Computed values

At the PBE+U level, K₂Ti₇Mn₂O₁₉ [C2/m, no. 12] shows a net moment of 0.00 μB per atom. At the DFT (LDA) level, Ta₂O₅ [I4/mmm, no. 139] shows a lattice constant a of 5.204 Å, a lattice constant c of 9.540 Å, a density of 5.681 g/cm³, a mean distance to the nearest neighbour of 1.894 Å and a shortest distance from Ta to another atom of 1.872 Å. Experimentally, Ta2O5 (α, tetragonal) has a density of 8.53 g/cm³ (X-ray). According to HSE06@PBE, Cs₂LiSbCl₆ [P4/mmm, no. 123] (P4/mmm ordering, 33% unlike pairs) has a calculated band gap of 1.02 eV. According to DFT-PBEsol, 4H-ZnS [P63mc] (started as P63mc (form 2)) (remark: doubtful: the k-mesh, or the interpolation on it, may be too coarse) has an energy of formation of -0.82 eV per atom. Experiment gives ZnS (phase not stated) a formation enthalpy of -206 kJ/mol (298 K). At the PW91 level, MgYAuIn [F-43m, no. 216] shows a density of states within about 0.2 eV of the Fermi level of 0.348 states/eV per atom and a mean Fermi velocity of 8.180 10⁵ m/s. According to DFT-PBEsol, Si₆Ge₃CSn₂ [Cm, no. 8] ((001) plane strained biaxially by -2.25%, remaining dimensions unchanged) has a density of states within about 0.4 eV of the Fermi level of 0.124 states/eV per atom. At the DFT (r2SCAN) level, Nb₂CGa MAX phase shows a density of 7.686 g/cm³, a mean distance to the nearest neighbour of 2.345 Å, a lattice constant a of 3.139 Å, a lattice constant c of 13.55 Å and a mean distance from the Ga site to its 6 nearest neighbours of 2.825 Å. In the lab, it shows a density of 7.73 g/cm³ and a = 3.13, c = 13.56 Å. According to DFT-PBEsol, PtPdGe2 [P21/m] (+3% uniaxial strain along [010]) has a longest distance from Pd to its first shell of neighbours of 2.959 Å and a mean transverse strain of -1.163 %. According to GFN1-xTB (tight binding), NbSi₅C₆ [P3m1, no. 156] has a lowest optical phonon at the zone centre (negative if imaginary) of 76.06 cm⁻¹. According to rev-vdW-DF2, IrTe₂ [P-3m1, no. 164] (remark: without LO-TO splitting) has a top optical phonon of 165 cm⁻¹. According to DFT-PBEsol, PtFe₃ [P4/mmm, no. 123] (using the MnFe₃ cell parameters) has a density of states within about 0.2 eV of the Fermi level of 1.311 states/eV per atom, a mean Fermi velocity of 2.432 10⁵ m/s, a spin polarisation near the Fermi level of -13.88 % and a largest spin moment on one atom of 2.111 μB. When unstrained PtFe3 (ordered fcc, Pm-3m) is measured, the ordered moment is 2.7 μB (for Fe). According to rSCAN, rock salt BP (remark: doubtful: it includes the strain energy of another functional's geometry) has an energy of formation of 0.72 eV per atom. In experiments on BP (cubic, F-43m), the formation enthalpy is -27.6 kcal/mol, or -0.598 eV/atom (298 K). According to DFT-PBEsol, PbAl₂B₂O₇ [R32, no. 155] has a hole mass (harmonic mean over directions) of 2.991 m_e. According to r²SCAN+rVV10, PbS [P6₃mc, no. 186] has a volume of 27.0 Å³ per atom. In the lab, PbS (Fm-3m) shows a volume of 26.06 Å³/atom (250 K, diffraction). According to hybrid DFT (HSE06), HfSi₂Ge₃ [P3m1, no. 156] has a calculated smallest direct gap of 0.915 eV. According to MACE-MPA-0 (machine-learned potential), Tl₂SnCl₆ [Fm-3m, no. 225] ((001) plane strained biaxially by -2.4%) has a volume of 29.1 Å³ per atom. In the lab, unstrained Tl2SnCl6 (Fm-3m) shows a volume of 27.53 Å³/atom (diffraction). At the PET-MAD-S 1.6 (machine-learned potential) level, TaNbN₂ [P-6m2, no. 187] shows a lowest optical phonon at the zone centre (negative if imaginary) of 152.1 cm⁻¹. According to DFT (LDA), GeHf5N8 [Pm] has a density of 8.614 g/cm³, a mean distance to the nearest neighbour of 1.984 Å, a lattice constant a of 7.938 Å, a lattice constant b of 3.457 Å, a lattice constant c of 8.447 Å and a β of the conventional cell of 116.4 °. According to DFT (LDA), Mg2SnGeO6 [R3] has a mean electron mass of 0.33 electron masses. According to PET-MAD-S 1.6 (machine-learned potential), Au₃CuSi₄ [P2/m, no. 10] has a bulk modulus of 122 GPa. According to DFT-PBEsol, LiLaCdSb2 [Pmmm] has a volume of 25.2 Å³ per atom. At the BLYP level, Sc₃HfIr₈ [R3m, no. 160] (remark: doubtful: it includes the strain energy of another functional's geometry) shows an energy of formation of -0.76 eV per atom. According to CHGNet 0.3.0 (machine-learned potential), Zr₂Ag [I4/mmm, no. 139] (at a pressure of 1.5 GPa) has a volume of 21.0 Å³ per atom. Experimentally, Zr2Ag (I4/mmm) at ambient pressure has a volume of 21.08 Å³/atom (diffraction). According to MACE-MPA-0 (machine-learned potential), HfZr3S8 [C222] has a lowest optical phonon at the zone centre (negative if imaginary) of -45.04 cm⁻¹. According to PBE+U, Na₆Mn₂O₇ [Pc, no. 7] has a lattice constant a of 5.905 Å, a lattice constant b of 8.606 Å, a lattice constant c of 10.05 Å and a β of the conventional cell of 121.3 °. According to MEAM (force field), CrFeNi₂ [Pmmm, no. 47] ((001) plane strained biaxially by -1.6%) has a volume of 11.3 Å³ per atom. According to PBE+U, K₅Mn₃O₆ [I-42d, no. 122] has a volume of 19.3 Å³ per atom. At the DFT-PBEsol level, ZrRuSi₄ [Amm2, no. 38] shows a volume of 14.6 Å³ per atom. According to PET-MAD-S 1.6 (machine-learned potential), Y₂Cl₃Br₃ [Pm, no. 6] (remark: without LO-TO splitting) has a top optical phonon of 254 cm⁻¹. At the DFT (r2SCAN) level, B2 AlPd [Pm-3m] (+1.6% uniaxial strain along [110], other dimensions held) shows a calculated band gap of 0.00 eV. At the DFT-PBEsol level, C16 Al₂Cu shows a resistivity times mean free path, ρλ (along c) of 6.757 10⁻¹⁶ Ω m². According to PBE+U, Sr₃Ni₂WO₉ [P-3m1, no. 164] has an energy of formation of -2.32 eV per atom.